{"formula": "Ca3AsClBr2", "sg": "P4/mmm", "xc": "PBEsol+D3(BJ)", "theoretical smallest direct gap [eV]": 1.581}
{"formula": "InAlP2", "sg": "I-42d", "case": "+1.5% biaxial strain in the (001) plane", "xc": "DFT (r2SCAN)", "theoretical smallest direct gap [eV]": 1.819, "experiment": "In0.5Al0.5P (zincblende random alloy, F-43m): smallest direct gap = 2.6 eV (film, low-temperature optical absorption)"}
{"formula": "InGa5P3Sb3", "sg": "P3m1", "case": "-3% biaxial strain in the (11-20) plane, other dimensions held", "xc": "hybrid DFT (HSE06)", "theoretical smallest direct gap [eV]": 0.261}
{"formula": "Sc4GeO8", "sg": "C2/m", "xc": "optB86b-vdW", "theoretical smallest direct gap [eV]": 3.632}
{"formula": "Na2Al2SSe3", "sg": "C2", "xc": "DFT-LDA", "theoretical smallest direct gap [eV]": 2.730}
{"formula": "cubic GaNbO4 (gallium orthoniobate)", "sg": "No. 216", "case": "uniaxial strain ε = +1.5% along [110]", "xc": "hybrid DFT (HSE06)", "theoretical smallest direct gap [eV]": 6.549}
{"formula": "cubic TiNH", "sg": "No. 216", "case": "+1.5% shear, axes [001] and [110]", "xc": "hybrid DFT (HSE06)", "theoretical smallest direct gap [eV]": 1.492, "energy relative to the unstrained cell [meV/atom]": -0.173, "shear stress [GPa]": -0.026}
{"formula": "cubic In3VSe4", "sg": "No. 217", "xc": "DD-r²SCANH", "theoretical smallest direct gap [eV]": 2.013}
{"formula": "trigonal ordered TiS1.5Se0.5", "sg": "No. 164", "case": "lattice parameters set to Hf2S3Se values", "xc": "HSE06+D3(BJ)", "theoretical smallest direct gap [eV]": 0.845}
{"formula": "monoclinic RbSiH2", "sg": "No. 5", "case": "biaxial ε∥ = +1%, (100) plane", "xc": "DFT (r2SCAN)", "theoretical smallest direct gap [eV]": 2.601}
{"formula": "monoclinic ordered BCl1.5I1.5", "sg": "No. 6", "case": "3 GPa", "xc": "rVV10", "theoretical smallest direct gap [eV]": 2.489}
{"formula": "rhombohedral Cd2HgZn2Se5", "sg": "No. 160", "xc": "DD-r²SCANH", "theoretical smallest direct gap [eV]": 1.274}
{"formula": "tetragonal NaCa2SbO", "sg": "No. 123", "xc": "DFT (PBEsol)", "theoretical smallest direct gap [eV]": 0.602}
{"formula": "rhombohedral MgGeN2 (magnesium germanium nitride)", "sg": "No. 166", "xc": "hybrid DFT (HSE06)", "theoretical smallest direct gap [eV]": 4.253, "experiment": "MgGeN2 (Pna21): band gap = 4.28 eV (film, optical transmittance)"}
{"formula": "orthorhombic Ta2O5 (ditantalum pentoxide)", "sg": "No. 65", "case": "biaxial ε∥ = +3.6%, (100) plane", "xc": "hybrid DFT (HSE06)", "theoretical smallest direct gap [eV]": 4.041, "energy relative to the unstrained cell [meV/atom]": 54.09, "mean in-plane stress, positive in tension [GPa]": 16.34, "experiment": "unstrained Ta2O5 (Amm2): band gap = 4.0 eV (powder, diffuse reflectance)"}
{"formula": "monoclinic Sr2PdTeO6", "sg": "No. 12", "xc": "LC-ωPBE+SOC", "theoretical smallest direct gap [eV]": 8.916}